We ran rVV10 on n-decane (C10H22) (at 2 GPa) (remark: doubtful) and found that its reciprocal of the direction-averaged inverse hole effective mass is 1.945 m₀.

We ran DFT (PBEsol) on Co2Pd2Ni3 in Cm (shear strain of +3% between the [010] and [100] directions) and found that its near-Fermi-level density of states (DOS, window half-width ≈ 0.2 eV) is 1.135 states/eV per atom, its spin polarization near EF is -75.68 %, its largest on-site spin moment is 1.889 Bohr magnetons, its strain energy is 4.533 meV atom⁻¹ and its stress in shear is 4.078 GPa.

We ran DFT (PBEsol) on EuS2 in P2_1/c and found that its near-Fermi-level density of states (DOS, window half-width ≈ 0.4 eV) is 2.009 states/eV per atom, its spin polarization near EF is 91.49 % and its largest on-site spin moment is 6.259 Bohr magnetons.

When Nb6NiBi2 in P-62m is calculated with r2SCAN+rVV10, the average volume per atom is 18.9 A^3/atom.

We ran DFT (r2SCAN) on Au3Mg4 in I4/mmm and found that its density ρ is 8.828 g/cm3, its average nearest-neighbour interatomic distance is 2.778 angstrom, its unit cell dimension a is 3.535 angstrom and its average distance from the Mg site to its 10 nearest neighbors is 2.937 angstrom.

When CeBiTe in P4/nmm (-3% isotropic strain within the (100) plane) is calculated with DFT (PBEsol), the lattice constant c is 8.870 angstrom, the density ρ is 9.183 g/cm3, the average nearest-neighbour interatomic distance is 3.126 angstrom, the shortest Bi nearest-neighbour distance is 3.120 angstrom, the longest Bi–neighbour distance in the first coordination sphere is 3.393 angstrom and the strain along the (100) plane normal is 2.840 %. Experimentally, unstrained CeBiTe (P4/nmm) has a = 4.459, c = 9.472 Å (single crystal, 298 K, single-crystal X-ray diffraction).

We ran PET-OMat-S (machine-learned potential) on Ba2Ni4Sn3Bi in P-4m2 (remark: without LO-TO splitting) and found that its highest-frequency Γ mode without LO–TO splitting is 176 cm⁻¹.

We ran DFT-LDA on Cs2TlCl5 in I4mm (uniaxial strain ε = +0.75% along [110]) and found that its average volume per atom is 32.1 A^3/atom. In the lab, unstrained Cs2TlCl5 (Pnma) shows a volume of 32.49 Å³/atom (diffraction).

We ran DFT (r2SCAN) on Rb2SbSeCl5 in I4mm (remark: doubtful: the gap is so narrow that the bands may be inverted) and found that its me* is 0.39 m₀.

When Bi3SbV4O16 in P2 (-0.8% biaxial strain in the (100) plane) is calculated with DFT (PBEsol), the me* is 1.38 m₀.

We ran PET-OMat-S+D3(BJ) (machine-learned potential) on Mg4Se2I3Br in Cm and found that its K0 is 27 GPa.

When SrAuO2 in C2/m (uniaxial strain ε = -1% along [010]) is calculated with MS-B86bl (remark: doubtful), the reciprocal of the direction-averaged inverse hole effective mass is 1.524 m₀.

When Hf2Ni3Si4 in P-3m1 is calculated with hybrid DFT (HSE06), the near-Fermi-level density of states (DOS, window half-width ≈ 0.2 eV) is 0.250 states/eV per atom.

When NiAg2Al3 in P3m1 is calculated with MACE-MPA-0 (machine-learned potential), the min. optical phonon freq. at Γ (imag. as negative) is 37.67 cm⁻¹.

When Pb3CdSeTe3 in Cm (+2% isotropic strain within the (001) plane) is calculated with PET-OMat-S (machine-learned potential), the average volume per atom is 33.6 A^3/atom.

We ran SCAN on wolframite-type iron tungstate and found that its near-Fermi-level density of states (DOS, window half-width ≈ 0.4 eV) is 0.405 states/eV per atom, its spin polarization near EF is -99.27 % and its largest on-site spin moment is 3.704 Bohr magnetons. Measurements on FeWO4 (P2/c) find an ordered moment of 4.75 μB (for Fe, at 30 K, by neutron diffraction, on a powder).

When CaTiIrAl in F-43m is calculated with B1WC, the min. optical phonon freq. at Γ (imag. as negative) is 157.1 cm⁻¹.

We ran MACE-MPA-0 (machine-learned potential) on CdGa4Sb4S in R3m and found that its min. optical phonon freq. at Γ (imag. as negative) is 30.06 cm⁻¹.

When ZrIrZn5 in P4/mmm is calculated with PET-OMat-S (machine-learned potential), the Voigt–Reuss–Hill shear modulus is 39.69 GPa, the VRH Young's modulus is 105.6 GPa, the C11 is 186.7 GPa, the C12 is 25.19 GPa, the C13 is 90.91 GPa and the C33 is 147.8 GPa.

We ran PET-OMat-S (machine-learned potential) on Pt3Ir2PdNi6 in Pmm2 and found that its ΔHf is -0.02 eV per atom.

We ran LAK on Ag7Al in Pmmm and found that its near-Fermi-level density of states (DOS, window half-width ≈ 0.2 eV) is 0.278 states/eV per atom.

We ran hybrid DFT (HSE06) on ordered Hf0.75Zr0.25O2 in Cm and found that its relative energy E_rel (reference: Pm ordering) is -0.119 meV atom⁻¹.

We ran DFT (PBEsol) on Ba2ZnGa in Imm2 and found that its ⟨vF⟩ is 3.647 10⁵ m/s.

When Ti3Pt2Ni in P2_1/m is calculated with DFT (PBEsol), the ΔHf is -0.76 eV per atom.

We ran rMS-RPBEl on Mn6FeGaC2 in Fm-3m (remark: doubtful: it includes the strain energy of another functional's geometry) and found that its ΔHf is 0.00 eV per atom.

When B3AlSb4 in Amm2 is calculated with PBEsol+D3, the calculated energy band gap is 0.00 eV.

When Hf3TiBi2As2 in P-3m1 (P-3m1 configuration, 50% heteroatomic pairs) is calculated with DFT (PBEsol), the near-Fermi-level density of states (DOS, window half-width ≈ 0.4 eV) is 0.355 states/eV per atom, the highest zone-center phonon frequency of the computed cell is 281.6 cm⁻¹ and the relative energy E_rel (reference: P3m1 ordering) is 0.105 meV atom⁻¹.

We ran PET-OMAD-S (machine-learned potential) on Co3Ni3Ge2Si4 in Pm (at 8 GPa) and found that its average volume per atom is 11.1 A^3/atom.

When ZrSn3SSe7 in P3m1 is calculated with rVV10, the Voigt–Reuss–Hill shear modulus is 18.32 GPa, the VRH Young's modulus is 46.76 GPa, the C11 is 98.58 GPa, the C12 is 27.65 GPa and the C13 is 17.18 GPa.

When Ti5VSn2O2 in Amm2 (at 6 GPa) is calculated with PBEsol+DMFT, the max. long-lived d moment (PM state) is 0.464 Bohr magnetons, the maximum equal-time d-shell moment is 1.956 Bohr magnetons and the quasiparticle mass enhancement 1/Z is 1.332.

We ran PET-OMat-S (machine-learned potential) on CoAg4Cu3 in P3m1 and found that its ΔHf is 0.20 eV per atom.

When PbZrN2 in R-3m is calculated with DFT (PBEsol), the Voigt–Reuss–Hill shear modulus is 97.78 GPa, the VRH Young's modulus is 243.7 GPa, the C11 is 311.9 GPa, the C12 is 83.56 GPa and the C13 is 82.30 GPa.